Crystal	Space group	Case	Functional	Remark	Result	expt.
LaScO3	Imma	on the lattice of LaYO3	HSE06	-	calculated band gap 5.18 eV	unstrained LaScO3 (Pnma): band gap = 6.0 eV (onset of optical conductivity)
HfTa2C	Cmcm	-	SevenNet-l3i5 (machine-learned potential)	-	formation energy -0.25 eV/atom	-
Mo2SSe3	Cm	-	rev-vdW-DF2	-	volume 20.6 Å³/atom	-
FeCo2Pb	No. 225	-	PBEsol	-	elastic constant C12 150.0 GPa; elastic constant C44 53.93 GPa; largest spin moment on one atom 2.947 μB; Poisson's ratio (Hill average) 0.401; longitudinal speed of sound in a polycrystal 4.219 km/s; transverse speed of sound in a polycrystal 1.715 km/s	-
Sr2ZrHfO6	No. 12	-	PBEsol	without LO-TO splitting	highest zone-center phonon frequency 797 cm-1	-
TiGeO4	I41/amd	-	r2SCAN	-	bulk modulus 226 GPa	-
BaTeCl6	No. 5	-	r2SCAN	-	hole mass (harmonic mean over directions) 0.679 m_e	-
C2H8FN4O4P	No. 9	under 3 GPa pressure	HSE06+BSE	-	binding energy of the lowest direct exciton 2.604 eV; energy of the lowest bright exciton 5.117 eV; refractive index at 589 nm with excitons 1.727	-
Nb2Ni2GeSi	Pmc21	-	OFR2	doubtful: it includes the strain energy of another functional's geometry	formation energy -0.63 eV/atom	-
Ir2CoPdSi2	No. 156	-2% (0001) biaxial strain	SOGGA	-	net magnetic moment 0.12 μB/atom	-
Sr2RhFeSi2	No. 115	-	r2SCAN	-	volume 24.4 Å³/atom	-
B2 PdIn	-	+1.2% (110) biaxial strain	PBEsol	-	density of states within about 0.2 eV of the Fermi level 0.352 states/eV per atom; mean Fermi velocity 9.928 10⁵ m/s; energy relative to the unstrained cell 1.965 meV/atom; mean in-plane stress, positive in tension 2.037 GPa	-
YLuC3N6	R3	on the lattice of LuScC3N6	DD-RSH-CAM	-	onset of strong absorption (10 per μm) 6.303 eV; reflectance at 589 nm 9.542 %; refractive index at 589 nm 1.894; extinction coefficient at 589 nm 0.000; refractive index at 193 nm 2.935; extinction coefficient at 193 nm 0.398	-
Au2SnBi	No. 187	-	rMS-RPBEl	doubtful: it includes the strain energy of another functional's geometry	formation energy -0.15 eV/atom	-
HfZr3Zn8	P3m1	-	MACE-MPA-0 (machine-learned potential)	-	bulk modulus 93 GPa	-
CuPdFeF6	No. 102	-	r2SCAN	-	largest spin moment on one atom 4.120 μB	-
Sr4Zr3TiO12	No. 123	under 2 GPa pressure	rigid-ion Morse (force field)	-	volume 13.7 Å³/atom	-
CoPtNiSi3	No. 25	-1.2% axial strain in the [100] direction	r2SCAN+rVV10	-	volume 13.4 Å³/atom	-
TiTaMo4	Cmmm	-	SCAN	-	density of states within about 0.2 eV of the Fermi level 0.564 states/eV per atom	-
YGaSn	No. 191	-	PBEsol	-	density of states within about 0.2 eV of the Fermi level 0.461 states/eV per atom	-
quaternary Heusler CrFeCoGe	-	-1.6% (001) biaxial strain	PBEsol	-	net magnetic moment 0.75 μB/atom	unstrained CrFeCoGe (F-43m): saturation moment per atom = 0.75 μB (polycrystal, 5 K, M(H) in a PPMS)
ZrRu8	No. 139	-	PET-OMat-S (machine-learned potential)	-	bulk modulus 241 GPa	-
HfPt2S6	C2/m	-	HSE06+D3(BJ)	-	calculated band gap 1.64 eV	-
Fe7TlN2	No. 123	-	SCAN	-	density of states within about 0.2 eV of the Fermi level 0.520 states/eV per atom; spin polarisation near the Fermi level -80.67 %; largest spin moment on one atom 2.872 μB	-